crystal & symmetry & case & theory & remark & energy of formation [eV per atom] & experiment \\
\hline
tetragonal As1 Au5 Ni1 & P4/mmm & - & r2SCAN+rVV10 & - & 0.19 & - \\
rhombohedral Al2 As2 In3 Sb3 & R3m & - & LDA & doubtful: it includes the strain energy of another functional's geometry & -0.14 & - \\
cubic Co1 Ni1 & Pm$\bar{3}$m & - & SCAN+rVV10 & - & 0.05 & - \\
tetragonal Fe2 Ga5 In1 Sc8 & I4/mmm & - & HSE06 & doubtful: it includes the strain energy of another functional's geometry & -0.43 & - \\
rhombohedral La1 Mg1 Pd2 & R$\bar{3}$m & - & PBEsol & - & -0.71 & - \\
monoclinic Ge4 Ir1 Ni1 Zr2 & Pm & - & LDA & doubtful: it includes the strain energy of another functional's geometry & -0.50 & - \\
tetragonal Ag1 Ni1 Pt4 & P4/mmm & ferromagnetically ordered & BEEF-vdW & doubtful: it includes the strain energy of another functional's geometry & -0.01 & - \\
tetragonal Ni1 Ti2 & I4/mcm & - & PET-OMat-S (machine-learned potential) & - & -0.28 & Ni1 Ti2 (Fd-3m): formation enthalpy -75.9 kJ/mol (solution calorimetry in liquid Al) \\
rhombohedral Ga4 Ni1 Ru2 Y1 & R$\bar{3}$m & - & PBEsol & - & -0.45 & - \\
orthorhombic Bi1 Te1 Tl1 & Pnma & - & vdW-DF-cx & doubtful: it includes the strain energy of another functional's geometry & -0.11 & - \\
InSnCrCl6 & P3 & - & r2SCAN+rVV10 & - & -1.32 & - \\
CdZn4Te5 & R-3m & - & PBEsol & - & -0.18 & - \\
monoclinic Al1 As1 Ga1 P1 & Cm & - & MACE-MPA-0 (machine-learned potential) & - & -0.47 & - \\
tetragonal Ge1 Ta1 Y1 & P4/nmm & - & optB88-vdW & doubtful: it includes the strain energy of another functional's geometry & -0.56 & - \\
trigonal Mo3 Se2 Te6 Ti1 & P3m1 & - & HSE06 & doubtful: it includes the strain energy of another functional's geometry & -0.52 & - \\
Na2NiO3 & C2/m & - & PBEsol & - & -1.23 & - \\
Lu2GeO2 & I4/mmm & - & r2SCAN & - & -2.64 & - \\
monoclinic S1 Sc6 Te2 & C2/m & - & PET-OMat-S (machine-learned potential) & - & -0.98 & - \\
orthorhombic ordered Mg$_{1.5}$Zn$_{0.5}$Pd & Cmmm & - & PET-OMAD-S (machine-learned potential) & - & -0.51 & - \\
tetragonal Al4 Ir1 Ni2 Pt1 & I4mm & - & MACE-MPA-0 (machine-learned potential) & - & -0.80 & - \\
tetragonal Ag1 Au1 Ni6 & P4/mmm & ferromagnetically ordered & optB86b-vdW & doubtful: it includes the strain energy of another functional's geometry & 0.15 & - \\
tetragonal Cd1 K2 S4 Si1 & I$\bar{4}$2m & - & LDA & doubtful: it includes the strain energy of another functional's geometry & -0.95 & - \\
cubic As1 Cl6 Cs1 & F$\bar{4}$3m & - & PBEsol & - & -0.96 & - \\
tetragonal F6 V1 Zr1 & I4/mmm & - & PBEsol & - & -3.28 & - \\
triclinic C$_{10}$H$_{12}$Sb$_{2}$O$_{4}$ & P$\bar{1}$ & - & rVV10 & - & -0.23 & - \\
tetragonal Fe1 Mn1 & P4/mmm & - & TM & doubtful & 0.15 & - \\
Ba2CdO3 & I4/mmm & - & SevenNet-l3i5 (machine-learned potential) & - & -1.95 & - \\
hexagonal Mn7 Pt1 & P$\bar{6}$m2 & - & PBEsol & - & -0.08 & - \\
cubic Cs3 F6 In1 & Fm$\bar{3}$m & - & PET-MAD-S 1.6 (machine-learned potential) & - & -2.98 & - \\
antiperovskite Ti$_{3}$InN & - & - & MS2 & doubtful: it includes the strain energy of another functional's geometry & -0.93 & - \\
monoclinic Cu1 Nb4 Ru5 & C2/m & - & PET-MAD-S 1.6 (machine-learned potential) & - & -0.21 & - \\
monoclinic Mo1 Se1 Te1 & C2/m & - & SevenNet-0 (machine-learned potential) & doubtful: it includes the strain energy of another functional's geometry & -0.54 & - \\